Li4Co (I4/m) was studied in DFT-HSE06, where its magnetization M equals 0.4 Bohr magnetons per atom.
MnNiSe2 (P-4m2) was studied in rVV10+SOC (remark: doubtful: the run may have ended in a false, metastable or unconverged electronic or spin state), where its magnetization M equals 0.6 Bohr magnetons per atom.
defect chalcopyrite manganese gallium selenide (ε_biax = -1.2% in the (001) plane) was studied in DFT-r2SCAN, where its magnetization M equals 0.7 Bohr magnetons per atom.
antiperovskite Co3ZnC was studied in LDA (VWN), where its magnetization M equals 0.2 Bohr magnetons per atom.
molybdenum triiodide (MoI3) (C2/m) was studied in LC-ωPBE, where its magnetization M equals 0.0 Bohr magnetons per atom.
MnIr5 (Cmmm) was studied in DFT (LDA), where its magnetization M equals 0.3 Bohr magnetons per atom.
Within N12, RhNiAg4 (Pmmm) is found to have a magnetization M of 0.1 Bohr magnetons per atom.
MoTeS4 (P2/m) (ε_biax = +3% in the (100) plane) was studied in DFT-HSE06, where its magnetization M equals 0.3 Bohr magnetons per atom.
Mn3Co4Si (I4/mmm) was studied in DFT-r2SCAN, where its magnetization M equals 1.6 Bohr magnetons per atom.
CaVZnF6 (P312) (+3.6% biaxial strain in the (0001) plane, other dimensions held) was studied in CAM-B3LYP, where its magnetization M equals 0.3 Bohr magnetons per atom.
Within DFT-r2SCAN, A-type gadolinium oxide (+2.25% shear, axes [1-100] and [0001]) is found to have a magnetization M of 2.8 Bohr magnetons per atom.
NiZnSn2O6 (R3) was studied in DFT (LDA), where its magnetization M equals 0.2 Bohr magnetons per atom.
Within r2SCAN+SOC, MnCo2Ge (Fm-3m) is found to have a magnetization M of 1.3 Bohr magnetons per atom. When it is measured, the saturation moment per atom is 1.245 μB (5 K, SQUID magnetometry).
CoGa2Se4 (I-42m) (ε_biax = -1.5% in the (001) plane) was studied in r2SCAN+rVV10, where its magnetization M equals 0.0 Bohr magnetons per atom.
NiGaO3 (P63/mmc) (+1% biaxial strain in the (11-20) plane, other dimensions held) was studied in rev-vdW-DF2, where its magnetization M equals 0.2 Bohr magnetons per atom.
Mo2AlSb3 (P-4m2) was studied in optB88-vdW, where its magnetization M equals 0.2 Bohr magnetons per atom.